Calculated properties

At the HSE06@PBE level, Na3BS3 (C2/c) shows a calculated band gap of 3.67 eV.
According to GLLB-SC, cesium copper bromide (CsCu2Br3) (Cmcm, no. 63) (cell parameters taken from CsCu2I3) has a calculated band gap of 3.89 eV. Measurements on unstrained CsCu2Br3 (Cmcm) find an optical gap of 3.89 eV (powder, photoluminescence excitation peak at room temperature).
At the HSE06@PBE level, ilmenite-type CaSnO3 (+1% axial strain in the [0001] direction) shows a calculated band gap of 4.73 eV. Experimentally, unstrained CaSnO3 (R-3) has a band gap of 4.4 eV (powder, optical absorption).
According to DFT-r2SCAN, zinc molybdenum nitride (Zn3MoN4) (Pmc2_1, no. 26) has a volume of 12.5 Å³/atom. As measured, Zn3MoN4 (Pmn21) has a volume of 12.33 Å³/atom (295 K, diffraction).